Calculated properties

compound & space group & case & method & remark & result & measured \\
\hline
γ-CuTi-type AgTi & - & - & r2SCAN-L & doubtful: it includes the strain energy of another functional's geometry & formation enthalpy 0.0 eV atom⁻¹ & formation enthalpy = -3.199 kJ/mol (powder, direct synthesis calorimetry) \\
tetragonal ordered Sn0.5Ge0.5Se2 & I-4 & 3 + 3 superlattice & HSE & - & median of the energy distribution of optical transitions 5.566 eV & - \\
Ti3Pt & Pm-3n & - & optB86b-vdW & doubtful: it includes the strain energy of another functional's geometry & formation enthalpy -0.7 eV atom⁻¹ & - \\
SrPb2 & P-3m1 & - & HSE & - & cell volume per atom 35 Å³ per atom & - \\